Calculated properties

| compound | space group | case | theory | remark | result | measured |
|---|---|---|---|---|---|---|
| tetragonal AlTlAgCuS4 | #82 | - | mBJ | - | calculated lowest direct band-gap energy E_dir 0.715 eV | - |
| tetragonal ordered Cd0.25Zn0.75O | #115 | biaxially strained by -2.25% in the (001) plane, cell otherwise fixed | PBEsol | - | calculated lowest direct band-gap energy E_dir 0.172 eV | Cd0.25Zn0.75O (alloy, P63mc): band gap 2.46 eV (film, near-band-edge luminescence) |
| Ti4IrRh3As4 | P-43m | on the lattice of Hf4IrRh3As4 | HSE06 | - | calculated lowest direct band-gap energy E_dir 1.467 eV | - |
| C2H5N3S3 | Cc | - | OFR2 | - | calculated lowest direct band-gap energy E_dir 1.819 eV | - |
| trigonal SnInO3 | #162 | (0001) plane strained biaxially by -2.4% | HSE12 | - | calculated lowest direct band-gap energy E_dir 3.129 eV; median of the energy distribution of optical transitions 8.506 eV | - |
| rhombohedral ordered Y2Hf0.5Zr1.5O7 | #166 | (0001) plane strained biaxially by +1.5% | PBE0@PBE | - | calculated lowest direct band-gap energy E_dir 5.480 eV | - |
| rhombohedral Al10MgO16 | #160 | under uniaxial strain of -1.6% in the [1-100] direction | evGW0@r2SCAN | - | calculated lowest direct band-gap energy E_dir 8.072 eV | - |
| In3Al2P5 | R3m | -3% biaxial strain in the (11-20) plane | DD-r2SCANH | - | calculated lowest direct band-gap energy E_dir 2.238 eV | In3Al2P5 (alloy, P63mc): band gap 2.23 eV (nanostructure, 300 K, photoluminescence) |
| cubic MgO | #221 | - | HSE06 | - | calculated lowest direct band-gap energy E_dir 5.354 eV | MgO (Fm-3m): band gap 7.8 eV (direct) |
| SrCuSeF | P4/nmm | on the lattice of SrCuSF | HSEsol | - | calculated lowest direct band-gap energy E_dir 2.954 eV | SrCuSeF (P4/nmm): optical gap 2.8 eV (at an unstated temperature, by optical transmission, on a film) |
| triclinic ZrCaSiGeO7 | #1 | - | DD-PBE0 | - | calculated lowest direct band-gap energy E_dir 7.596 eV | - |
| Rb2TiBrCl5 | I4mm | - | DD-r2SCANH | - | calculated lowest direct band-gap energy E_dir 4.656 eV | - |
| CuC2N3 | Cmcm | -1% uniaxial strain along [001] | r2SCAN+D3(BJ) | doubtful: it relaxed to a cell whose proportions differ from the given one's by over 8% | calculated lowest direct band-gap energy E_dir 2.434 eV | - |
| orthorhombic CTe2 | #60 | (001) plane strained biaxially by -1.6% | HSE06+D3 | - | calculated lowest direct band-gap energy E_dir 1.465 eV; hole eff. mass (directional harmonic avg.) 0.443 m0; energy relative to the unstrained structure 0.671 meV/atom; average in-plane stress (σxx + σyy)/2 (tensile > 0) -0.124 GPa | - |
| orthorhombic Al2GaPAs2 | #44 | - | PBE0@PBE | - | calculated lowest direct band-gap energy E_dir 3.060 eV | - |
| monoclinic Al7P6Sb | #8 | - | HSE06 | - | calculated lowest direct band-gap energy E_dir 1.210 eV | - |
| alpha-N | #205 | external pressure of 8 GPa | HSE06+D3 | - | calculated lowest direct band-gap energy E_dir 8.620 eV | N2 (Pa-3): optical gap 8.5 eV (film, 6 K, VUV absorption) |
| monoclinic ordered Mg0.5Zn0.25Cd0.25O | #12 | using the Mg2ZnGeO4 cell parameters | WC | - | calculated lowest direct band-gap energy E_dir 2.210 eV | - |
| hexagonal CHF3 | #173 | external pressure of 8 GPa | HSE06+D3 | - | calculated lowest direct band-gap energy E_dir 12.63 eV | - |
| trigonal Zn2TlKP2 | #164 | - | optB88-vdW | - | calculated lowest direct band-gap energy E_dir 1.037 eV | - |
| Cd2HgSe2Te | Cm | - | CAM-B3LYP | - | calculated lowest direct band-gap energy E_dir 3.103 eV | - |
| orthorhombic Al2Sr2Se5 | #46 | - | mBEEF | - | calculated lowest direct band-gap energy E_dir 0.822 eV | - |
| LiGaC4N4 | P-43m | - | HSE06 | - | calculated lowest direct band-gap energy E_dir 8.079 eV; hole eff. mass (directional harmonic avg.) 3.355 m0; Hill shear modulus 3.91 GPa; Young's modulus (Voigt–Reuss–Hill average) 11.17 GPa; single-crystal elastic constant C11 28.72 GPa; single-crystal elastic constant C12 24.43 GPa | - |
| monoclinic TlKMg2Cs2Te4 | #8 | shear strain of +4.5% between the [100] and [010] directions | PBEsol+D3(BJ) | - | calculated lowest direct band-gap energy E_dir 1.752 eV | - |
| monoclinic Al2S3 | #15 | - | PBE0 | - | calculated lowest direct band-gap energy E_dir 2.915 eV | Al2S3 (P61): band gap 4.1 eV |
| orthorhombic AlKTe2 | #71 | - | AM05 | - | calculated lowest direct band-gap energy E_dir 1.933 eV | - |
| rhombohedral SnSe2 | #166 | under uniaxial strain of +2% in the [11-20] direction | HSE06+D3 | - | calculated lowest direct band-gap energy E_dir 1.332 eV; energy relative to the unstrained structure 3.064 meV/atom; tension-positive uniaxial stress 1.783 GPa | unstrained SnSe2 (CdI2 type, P-3m1): smallest direct gap 1.97 eV (single crystal, 77 K, allowed direct transitions, optical absorption edge) |
| triclinic ordered MgSn0.75Ge0.25As2 | #1 | uniaxial strain ∥ [001]: +2%, transverse dimensions constant | mBEEF | - | calculated lowest direct band-gap energy E_dir 1.018 eV | - |
| rhombohedral PbSnSr8O12 | #148 | under uniaxial strain of -2% in the [11-20] direction | HSE06 | - | calculated lowest direct band-gap energy E_dir 3.951 eV; median of the energy distribution of optical transitions 9.999 eV | - |
| trigonal K6OSe2 | #164 | shear strain of +4.5% between the [1-100] and [0001] directions | DSH | - | calculated lowest direct band-gap energy E_dir 3.827 eV; median of the energy distribution of optical transitions 8.026 eV | - |
| rhombohedral CsS3Br | #160 | using the CsS3Cl cell parameters | HSE06 | - | calculated lowest direct band-gap energy E_dir 2.835 eV | - |
| rhombohedral BiScCd2O6 | #146 | - | GW (G0W0@r2SCAN) | - | calculated lowest direct band-gap energy E_dir 2.692 eV | - |